Simulation summary

| Compound | Space group | Case | Theory | Calculated band gap [eV] | experiment |
|---|---|---|---|---|---|
| cubic aluminum arsenide | - | ε_[111] = -0.75%, uniaxial | r2SCAN+D3(BJ) | 1.76 | unstrained AlAs (F-43m): band gap = 2.17 eV (298 K) |
| tetragonal Ti₂ZrPb₃O₉ | P4mm, No. 99 | - | hybrid DFT (HSE06) | 3.14 | - |
| tetragonal Li₂AuAsTe₄ | P-42m, No. 111 | - | DFT (LDA) | 0.00 | - |
| hexagonal cadmium sulphide | P6₃mc, No. 186 | keeping the CdSe lattice | hybrid DFT (HSE06) | 1.50 | unstrained CdS (P63mc): band gap = 2.4 eV (bulk) |
| half-Heusler BiNiSc | - | - | mBJ | 0.18 | - |
| H2NiO2 | P-3m1 | started as P-3m1 | r2SCAN+rVV10 | 2.54 | band gap = 3.5 eV (powder, UV-Vis diffuse reflectance edge) |
| wurtzite ZnO | P63mc | -0.75% uniaxial strain along [11-20] | HSE06@PBE | 2.57 | unstrained ZnO (P63mc): band gap = 3.2 eV (300 K) |
| MoReS3Se | P3m1 | +1.5% biaxial strain in the (0001) plane | DFT (LDA) | 0.00 | - |
| tetragonal Au₂Ti | I4/mmm, No. 139 | - | LAK | 0.00 | - |
| zinc-blende ZnTe | - | ε_biax = -1.5% in the (001) plane | GW (G0W0 from PBE) | 1.99 | unstrained ZnTe (F-43m): band gap = 2.39 eV (2 K) |
| ScZnAlO4 | R3m | - | AM05 | 3.33 | - |
| monoclinic selenium disulfide | C2, No. 5 | ε_biax = -2% in the (010) plane | GW (G0W0 from PBE) | 2.02 | - |
| orthorhombic Ni₅CuFe₂ | Pmmm, No. 47 | ε_biax = +1% in the (001) plane | PW91 | 0.00 | - |
| monoclinic Hg₃Cd₅Te₈ | Pm, No. 6 | ordered, space group Pm, 33% unlike pairs | mBJ | 0.84 | - |
| Sc2GaN3 | P-3m1 | -2.25% biaxial strain in the (0001) plane | TASK | 1.57 | - |
| monoclinic Co₃RuSi₈ | C2/m, No. 12 | at a pressure of 3 GPa | DFT (PBEsol) | 0.00 | - |